Computed values

SevenNet-0 (machine-learned potential) predicts that K2Ca2BiAs (P4mm, #99) has a formation enthalpy of -0.7 eV/atom.

DFT (r2SCAN) predicts that Mg2GeZn2O5 (R3m, #160) has an electron band mass of 0.84 m0.

Measurements on TaGe2 (P6222) find a volume of 15.79 Å³/atom (diffraction). DFT (LDA) predicts that TaGe2 (I4/mmm, #139) has a V/N of 16 Å³/atom.

hybrid DFT (HSE06) gives PtPbS2Se (C2/m, #12) (remark: doubtful: it includes the strain energy of another functional's geometry) a formation enthalpy of -0.2 eV/atom.

optPBE-vdW predicts that RuPSe (P21/c, #14) has a V/N of 17 Å³/atom.

rVV10 predicts that Br2ICl (C2/m, #12) has a bulk modulus of 15 GPa.

DFT-PBEsol predicts that Lu3Sb2S (P-3m1, #164) (remark: without LO-TO splitting) has an ω_max(Γ) of 253 cm⁻¹.

SOGGA11 predicts that CdHg3ZnTe5 (R3m, #160) has a V/N of 37 Å³/atom.

HISS gives ZrCuSn (P-6m2, #187) a N(E) within ~0.2 eV of E_F of 0.335 states/eV per atom.

DFT (LDA) predicts that Cs4BeAs2 (R-3m) has a formation enthalpy of -0.4 eV/atom.

rVV10 predicts that BaMnSi (P4/nmm, #129) has a formation enthalpy of -0.2 eV/atom.

TPSS gives Co2Pt2IrAl (P4mm, #99) (lattice parameters set to Co2Pt2NiAl values) a net magnetic moment μ of 0.6 μB per atom.

DFT-PBEsol gives Ni2Ir (P-6m2, #187) a N(E) within ~0.2 eV of E_F of 1.888 states/eV per atom, a spin polarization around the Fermi energy of -16.94 %, a G_VRH of 99.95 GPa, a VRH Young's modulus of 266.7 GPa, an elastic modulus C11 of 444.3 GPa and an elastic modulus C12 of 213.7 GPa.

As measured, Hg0.8Cd0.2Te (alloy, F-43m) has a band gap of 0.16 eV (298 K, optical absorption). mBJ gives CdHg4Te5 (I-4) a computed E_gap of 0.3 eV.

DFT-PBEsol gives Co8N (Fm-3m, #225) (+3% shear, axes [001] and [110]) (remark: without LO-TO splitting) an ω_max(Γ) of 616 cm⁻¹.

hybrid DFT (HSE06) predicts that Mg2Zn5Se7 (R3m, #160) (lattice parameters set to Mg2Zn5S7 values) has a computed E_gap of 3.2 eV.

DFT-PBEsol predicts that CdAl4P4Se (R3m, #160) (remark: without LO-TO splitting) has an ω_max(Γ) of 450 cm⁻¹.

DFT-PBEsol gives Cs3KH3Br (Pmmm, #47) a bulk modulus of 12 GPa.

TM predicts that V4Mo (R-3m) (at 4 GPa) (remark: doubtful: the cell isn't fully relaxed) has a computed E_gap of 0.0 eV.

hybrid DFT (HSE06) gives Mg2CdZnSe4 (P-42m, #111) a computed direct band gap of 2.648 eV.

DFT (r2SCAN) predicts that Ti5Cr (P-1) has a ρ of 4.993 g/cm^3, a mean nearest-neighbour distance of 2.536 Å, a cell length a of 2.867 Å, a cell length b of 5.356 Å, a c of 6.770 Å and an average of the 8 shortest interatomic distances from the Cr site of 2.646 Å.

DD-r2SCANH predicts that SnGe3O4 (P1, #1) (+0.75% (001) biaxial strain) has a computed direct band gap of 3.180 eV.

hybrid DFT (HSE06) predicts that SrSi2 (P63/mmc) (remark: doubtful: it includes the strain energy of another functional's geometry) has an energy relative to the I41/amd phase of 10.96 meV atom⁻¹.

SevenNet-0 (machine-learned potential) predicts that SiSn (P3m1, #156) (-1.2% (10-10) biaxial strain) has a strain energy E_s of 1.287 meV atom⁻¹ and an avg. in-plane stress (+ = tension) of -0.664 GPa.